First-principles data

tetragonal NiPdAu2In8 (space group I4/mmm, #139) | HSE06 | formation enthalpy: -0.32 eV/atom
Ti2CuAg3 (space group P-6m2), -1.5% biaxial strain in the (11-20) plane | LDA (VWN) | near-Fermi-level density of states (DOS, window half-width ≈ 0.2 eV): 0.758 states/eV per atom
In4Sb3Bi (space group P-43m), +4.5% biaxial strain in the (001) plane | LDA+SOC | E_strained − E_unstrained: 21.92 meV atom⁻¹ | average in-plane stress (tensile positive): 2.159 GPa
c-In2O3, +1.5% biaxial strain in the (111) plane | PBEsol | E_strained − E_unstrained: 4.282 meV atom⁻¹ | average in-plane stress (tensile positive): 3.429 GPa
orthorhombic SrCaZnAs2 (space group Cmc21, #36), +0.8% biaxial strain in the (100) plane | PBEsol | calculated minimum direct energy gap: 0.680 eV
cubic Li3Ga (space group Fm-3m, #225), on the lattice of Li3Au | HSE06 | calculated band gap Eg: 0.00 eV
orthorhombic HfPd2 (space group Fddd, #70) | PBEsol | λe-ph: 0.124 | electronic mean free path ℓ at 300 K: 21.16 nm
BeZn2Se2Te (space group P3m1) | LDA | formation enthalpy: -0.57 eV/atom
rhombohedral LaIr (space group R-3m, #166), on the lattice of LaCo | HSE06 | lowest Γ-point phonon frequency excluding acoustic modes (imaginary reported as negative): 61.64 1/cm
tetragonal CaMgZn2Al (space group I-4m2, #119) | r2SCAN+D3(BJ) | near-Fermi-level density of states (DOS, window half-width ≈ 0.2 eV): 0.460 states/eV per atom
orthorhombic CaCO3 (space group Imm2, #44) | r²SCAN | cell volume per atom: 11.9 Å3/atom; vs experiment: CaCO3 (R-3c): volume = 12.22 Å³/atom (diffraction)
Li5PTe (space group P4/mmm) | HSE06 (remark: doubtful) | hole effective mass mh* harmonically averaged over directions: 0.492 mₑ